Computed values

## ordered Ga0.5Al0.5N (space group R3m), under +6.75% shear between [11-20] and [1-100]
GGA-PBEsol results
frequency of the lowest Γ-point optical mode (negative values denote imaginary frequencies): 172.3 cm^-1

## lanthanum lutetium oxide (space group P3m1)
GGA-PBEsol results
remark: doubtful
average electron effective mass: 1.43 m₀

## K2TeBrF6 (space group Fm-3m)
WC results
density of states within about 0.2 eV of the Fermi energy: 0.382 states/eV per atom

## zinc-blende CdTe (space group F-43m)
PBE+D3 results
remark: without LO-TO splitting
maximum zone-center phonon frequency (no LO-TO splitting): 145 cm^-1
experimental value: highest zone-centre phonon = 141 cm⁻¹ (Raman scattering)